Crystal; Space group; Case; observed; Functional; Result
KNiO2; P-1; temperature: 300; -; Boltzmann equation in PET-OMat, on a structure that the potential relaxed and DFT didn't; "average phonon linewidth-to-frequency ratio at 300 K from the Boltzmann transport equation with a machine-learned interatomic potential 2.40 %; relative weight of the Wigner coherence term in κ_lat at 300 K (BTE with an ML interatomic potential) 19.00 %; four-phonon scattering rate normalized to the total rate for heat-carrying phonons at 300 K (BTE with MLP force constants) 8.0 %; Λ_50 at 300 K (phonon BTE, MLIP) 8.3 nm"
trigonal Pt₂TiO₆; P3̄1m; temperature: 300; -; HSE06 hybrid DFT; "BTE-calculated κ_latt in the direction of easiest heat flow at 300 K (DFT-HSE06) 27.58 W/m·K; average lattice thermal conductivity without isotope scattering at 300 K from the Boltzmann transport equation using HSE06 24.52 W/m·K; relative weight of the four-phonon channel in the scattering of phonons that carry heat, from HSE06-based Boltzmann transport at 300 K 3.5 %; phonon MFP at 50% of cumulative κ_L at 300 K from the HSE06 Boltzmann transport equation 48.7 nm; phonon thermal conductivity along a at 300 K from the BTE with HSE06 force constants 27.58 W/m·K; lattice thermal conductivity along the b axis at 300 K from the Boltzmann transport equation with HSE06 27.58 W/m·K"
rhombohedral La₃Y₉Sc₇Al₁₂SbO₄₈; R3; -; -; r2SCAN meta-GGA; calculated minimum direct band gap 2.52 eV
(101̄) monoclinic Pb₃Bi₂Te₆ surface; C2/m; -; -; r2SCAN meta-GGA; ionization energy 4.95 eV
(011̄2) trigonal GdAu₃O₆ surface; P3̄m1; -; -; r2SCAN meta-GGA; E_surf 0.95 J/m2
triclinic Rb₄Na₂PdGe₂S₈; P1̄; -; -; the Bethe-Salpeter equation (on r²SCAN's bands); "S_1 exciton binding energy (BSE) 1.488 eV; energy difference ΔE between the first non-dark singlet state and the lowest singlet state 774 meV; singlet–triplet exchange splitting of the lowest exciton 434.7 meV"
monoclinic Au₅CdSi; Cm; -; -; r2SCAN meta-GGA; "v_F (rms) 9.86 10⁵ m/s; Drude plasma frequency for E ∥ a 5.13 eV; plasma energy along the b direction 6.23 eV; unscreened plasma frequency along c 5.79 eV"
chalcopyrite CuAlSe₂; I4̄2d; -; volume 21.54 Å³/atom (diffraction); r²SCAN+rVV10; volume 21.4 Å3/atom
Nb6Mo3PtIn2; P42/mmc; (001) surface; -; r2SCAN meta-GGA; E_surf 2.01 J/m2
trigonal LaCrTeO₆; P3̄1c; -; -; r²SCAN+U; total magnetic moment per atom 0.00 Bohr magnetons per atom
hexagonal Re₆RuC; P6̄m2; -; -; r2SCAN meta-GGA; calculated band gap 0.00 eV
cubic Mg₆GeAsN₂; Fm3̄m; -; -; r2SCAN meta-GGA; volume 15.1 Å3/atom
monoclinic Cr₂O₅; C2/c; -; -; r2SCAN meta-GGA; "max. atomic moment 1.04 Bohr magnetons; μ_0M_s 0.35 T; energy of the lowest non-ferromagnetic order relative to the ferromagnetic state 32 meV per magnetic atom"
monoclinic ThRu₄As₁₀P₂; C2/m; -; -; r2SCAN meta-GGA; "shear modulus 101 GPa; modulus of elasticity in tension 245 GPa"
orthorhombic Li₂In₄AlAs₃Se₄; Cmc2₁; -; -; r²SCAN+rVV10; "mass density 4.73 g/cm^3; ΔE vs. competing phases 27 meV/atom; E_coh 3.46 eV atom⁻¹"
tetragonal LaYNi₄As₄; P4/mmm; -; -; r2SCAN meta-GGA; calculated band gap 0.00 eV
β-PbO₂; -; -; -; r2SCAN meta-GGA; "TDDFT absorption depth at 30.4 nm 11.6 nm; TDDFT absorption depth at 58.4 nm 14.2 nm; TDDFT reflectance at 30.4 nm 1.12 %; TDDFT reflectance at 58.4 nm 3.6 %"
corundum-type Mg₄Ta₂O₉; -; -; -; a fit to the RPA's screening (on r²SCAN's bands); range-separation parameter μ 1.42 Å⁻¹
anorpiment (As₂S₃); P1̄; (001) surface plane; -; r²SCAN+D4; ionization energy 5.79 eV
monoclinic Ag₂CdSiTe₃S; Cm; -; -; r²SCAN+rVV10; phonon thermal conductivity κ_ph in the direction where it is highest, from the Boltzmann equation with r2SCAN at 300 K 0.65 W/m·K
rhombohedral Ba₃MnO₄(PO₄); R3m; -; -; HSE06 hybrid DFT; volume 15.2 Å3/atom
orthorhombic TaTcSi; Pnma; -; -; Eliashberg theory (on r²SCAN's linear response, with PBEsol's spin-orbit correction); "Sommerfeld coefficient γ (r2SCAN, SOC-corrected where applicable) 5.32 mJ/(mol K²); anisotropic Eliashberg T_c (r2SCAN, with any spin-orbit correction) 2.9 K; electron-phonon coupling constant λ 0.66; superconducting critical temperature T_c from the isotropic Eliashberg equations 2.9 K; r2SCAN pairing gap variation over the Fermi surface, with spin-orbit correction if any 36 %; London magnetic penetration depth of the defect-free crystal (r2SCAN plus any SOC correction) 110 nm"
rhombohedral TlTe; R3m; -; -; r²SCAN+rVV10; bulk modulus B 22 GPa
trigonal CoCuAl₃; P3m1; spin-orbit: if heavy; -; phonons alone in r²SCAN, at 300 K; "ρ_ph(300 K) 6.64 μΩ cm; r2SCAN electron mean free path at 300 K, including any spin-orbit correction 25.4 nm"